{"compound": "antifluorite magnesium silicide", "system": "single point on the r2SCAN geometry", "method": "r²SCANh", "calculated VBM–CBM gap [eV]": 0.78, "experiment": "band gap = 0.78 eV (antifluorite, indirect, extrapolated to 0 K, electrical measurements)"}
{"compound": "sodium triborate", "space_group": "P21/c", "method": "revPBE", "length of lattice vector a [Å]": 9.484, "b-axis lattice constant [Å]": 11.162, "lattice parameter c [Å]": 12.358, "β [degrees]": 91.74}
{"compound": "gadolinium scandium sulfide GdScS3", "space_group": "Pnma", "method": "DFT-PBE", "mean atomic volume [Å³ per atom]": 21.7, "experiment": "volume = 21.24 Å³/atom (diffraction)"}
{"compound": "Cu-Mn-In compound Cu2MnIn", "space_group": "Fm-3m", "method": "revPBE+D3", "magnetic moment per atom [μB per atom]": 0.92, "experiment": "saturation moment per atom = 1 μB"}